Computed values

We ran r2SCAN on BaMgO₂ (P4/mmm, no. 123) and found that its bulk modulus is 93 GPa.
Measurements on PbV2O6 (Pnma) find a band gap of 2.6 eV. We ran r2SCAN0 on PbV2O6 (P-31m) and found that its computed band gap is 2.2 eV.
We ran MACE-MPA-0 (machine-learned potential) on PdNi₆ (R3̄m, no. 166) (remark: without LO-TO splitting) and found that its highest zone-center phonon frequency is 273 cm⁻¹.
When Zr2Ga3 (Cmcm) is calculated with HSE06 (remark: without LO-TO splitting), the highest zone-center phonon frequency is 315 cm⁻¹.